Formula	Symmetry	Theory	Remark	Atomic volume [A^3/atom]	measured
FeCoPd4Ni10	C2/m	SevenNet-0 (machine-learned potential)	-	12.3	-
TiWSi4	C2/m	PET-OMat-S (machine-learned potential)	-	14.4	-
BaCaZnN2	No. 107	HISS	-	19.7	-
Cr3Al4	No. 139	GGA-PBEsol	-	13.2	-
La4RuCuAu2	Pmm2	PET-OMAD-S (machine-learned potential)	-	25.1	-
Pd4PtAg3	No. 6	EAM (force field)	-	15.4	-
Fe3Ni4	No. 71	r²SCAN	-	11.1	-
Y5AuCu4	P4/mmm	r²SCAN	-	21.3	-
La4Cu2O	No. 139	SevenNet-0 (machine-learned potential)	doubtful: it relaxed to a cell whose proportions differ from the given one's by over 8%	25.8	-
Sc2AlN3	No. 11	r2SCAN+D3(BJ)	-	10.2	-
Li2MgCoN2	No. 160	GGA-PBEsol	not the ground state; doubtful: it relaxed to a cell whose proportions differ from the given one's by over 8%	9.3	-
Mg7ZnSeTe7	No. 25	HSE	-	32.2	-
Hg2ZnS3	No. 36	GGA-PBEsol	-	23.1	-
Bi2Se2Te	R3m	r2SCAN+D3(BJ)	-	30.8	Bi2Se2Te (R-3m): volume = 29.43 Å³/atom (diffraction)
tin dioxide (SnO2)	No. 137	HSE	-	11.4	SnO2 (P42/mnm): volume = 11.91 Å³/atom (diffraction)
CuCd2InSe4	Cm	GGA-PBEsol	-	26.0	-